First-principles data

Formula	Symmetry	Case	Method	Remark	Result	experiment
cubic ZrTiMoPd	No. 216	(110) slab, 6.8 Å film	DFT (PBEsol)	-	density of electronic states g(E) within roughly 0.2 eV on either side of the Fermi level 0.999 states/eV per atom	-
tetragonal FePt₄Pd	No. 123	-	EAM (force field)	without LO-TO splitting	highest-frequency Γ mode without LO–TO splitting 227 1/cm	-
Sc3Ir2In3	P-62m	neutral Sc vacancy, 24-atom cell	r2SCAN meta-GGA	-	density of electronic states g(E) within roughly 0.4 eV on either side of the Fermi level 0.637 states/eV per atom	-
HfNi3Ge2	P63/mmc	(10-10) surface, 3.5 Å film	HSE06 hybrid DFT	-	density of electronic states g(E) within roughly 0.2 eV on either side of the Fermi level 0.581 states/eV per atom	-
tetragonal rutile VO₂	-	-	PBEsol+DMFT	-	largest persistent d-electron local moment in the paramagnet 0.607 μ_B; largest instantaneous d-electron local moment 1.572 μ_B	-
monoclinic In₅GaP₆	No. 5	(100) slab, 6.2 Å film	DFT-LDA	-	EA 4.62 eV	-
orthorhombic Cd₄STe₃	No. 25	Ga_Cd (next to 4 Te), 1 in 16	rMS-RPBEl	-	calculated widest DOS gap near the Fermi level EF 0.660 eV; calculated energy gap between occupied and unoccupied states 0.000 eV	-
monoclinic K₂PbZrSe₄	No. 10	neutral Seᵢ, 32-atom cell, from the pure elements	r2SCAN meta-GGA	-	formation energy E_f 1.29 eV	-
tetragonal Pd₃Cu₂	No. 139	-	EAM (force field)	-	Hill-averaged shear modulus GH 44.68 GPa; modulus of elasticity (Hill average) 122.5 GPa; C11 231.9 GPa; C12 103.2 GPa; C13 144.2 GPa; C33 178.6 GPa	-
cubic Pt₃Au	No. 221	Fe_Au, 1 in 8	r2SCAN meta-GGA	-	density of electronic states g(E) within roughly 0.4 eV on either side of the Fermi level 0.929 states/eV per atom; electron spin polarization in an energy window around EF -6.78 %; total spin moment per cell 5.07 μ_B; highest spin magnetic moment among all atomic sites 3.572 μ_B	-
tetragonal Ti₂PdGe₂	No. 127	-	DFT-LDA	-	enthalpy of formation -0.69 eV/atom	-
monoclinic CrTe₂I	No. 12	-	MACE-MPA-0+D3(BJ) (machine-learned potential)	doubtful: it relaxed to a cell whose proportions differ from the given one's by over 8%	enthalpy of formation -0.36 eV/atom	-
tetragonal CoCu₇	No. 123	-	DFT (PBEsol)	-	a-axis length 3.562 Å; lattice constant c 7.071 Å	-
monoclinic TiV₄Cr	No. 12	(010) slab, 10.4 Å film	r2SCAN meta-GGA	-	density of electronic states g(E) within roughly 0.2 eV on either side of the Fermi level 1.314 states/eV per atom	-
trigonal Ga₁₀Al₆PSe₁₃S₂	No. 156	far pair	PET-OMat-S+D3(BJ) (machine-learned potential)	-	E(pair) − E(isolated defects) 0.053 eV	-
trigonal Ca₂MgS₃	No. 164	-	HSE06 hybrid DFT	-	calculated lowest direct bandgap 4.436 eV	-
monoclinic CaMgLa₄Se₆	No. 10	-	r2SCAN meta-GGA	-	density of electronic states g(E) within roughly 0.4 eV on either side of the Fermi level 0.384 states/eV per atom	-
trigonal Zr₄CSb₂As	No. 164	(11-20) slab, 7.2 Å film	DFT (PBEsol)	-	density of electronic states g(E) within roughly 0.2 eV on either side of the Fermi level 0.641 states/eV per atom	-
Ti2MoBi	P4/mmm	neutral Mo-on-Ti antisite, 32-atom cell, from the pure elements	r2SCAN meta-GGA	-	formation energy E_f 1.35 eV	-
orthorhombic FeCo₃Ge	No. 63	-	DFT (PBEsol)	-	density of electronic states g(E) within roughly 0.2 eV on either side of the Fermi level 0.705 states/eV per atom; electron spin polarization in an energy window around EF -33.82 %; highest spin magnetic moment among all atomic sites 2.687 μ_B	-
triclinic BiI	No. 2	neutral V_Bi (site 4 of 4), 32-atom cell	HSE06+D3(BJ)	-	calculated widest DOS gap near the Fermi level EF 0.777 eV; calculated energy gap between occupied and unoccupied states 0.000 eV	BiI (C2/m): band gap = 0.14 eV (ARPES on cleaved)
triclinic Fe₃Co₄PdB₈	No. 1	-	r2SCAN meta-GGA	doubtful: it includes the strain energy of another functional's geometry	ΔE_mix vs. P21/c CoPdB₂ and P21/c FeCoB₂ 16.82 meV/atom	-
orthorhombic Pd₃NiZn₂	No. 65	(010) slab, 6.3 Å film	r2SCAN meta-GGA	-	calculated energy band gap 0.00 eV	-
trigonal TaSn₂	No. 151	neutral Ta_Sn, 27-atom cell	HSE06 hybrid DFT	-	density of electronic states g(E) within roughly 0.4 eV on either side of the Fermi level 0.346 states/eV per atom	-
InSn	P-6m2	-	OFR2	doubtful	density of electronic states g(E) within roughly 0.4 eV on either side of the Fermi level 0.498 states/eV per atom	-
trigonal Mg₂Tl	No. 157	neutral Hᵢ, 54-atom cell	HSE06 hybrid DFT	-	density of electronic states g(E) within roughly 0.4 eV on either side of the Fermi level 0.306 states/eV per atom	-
monoclinic Co₂Ni₈Zn	No. 12	(100) slab, 12.2 Å film	HSE06 hybrid DFT	doubtful: it includes the strain energy of another functional's geometry	γ_surf 1.78 J/m²	-
rhombohedral ScSbSe₃	No. 160	-	rVV10	-	enthalpy of formation -0.94 eV/atom	-
rhombohedral Sc₄IrCu₂Al	No. 166	(10-10) slab, 4.0 Å film	PET-MAD-S 1.6 (machine-learned potential)	-	γ_surf 1.58 J/m²	-
Zn2ZrF8	C2/m	-	HSE06 hybrid DFT	-	calculated energy band gap 7.02 eV	-
orthorhombic AgCu₂AsS₄	No. 42	-	r2SCAN meta-GGA	-	calculated energy band gap 0.45 eV	-
Nb3Al2C	P4132	Pb substituting for Nb, 1 in 24	r2SCAN meta-GGA	-	substitutional energy 4.68 eV	-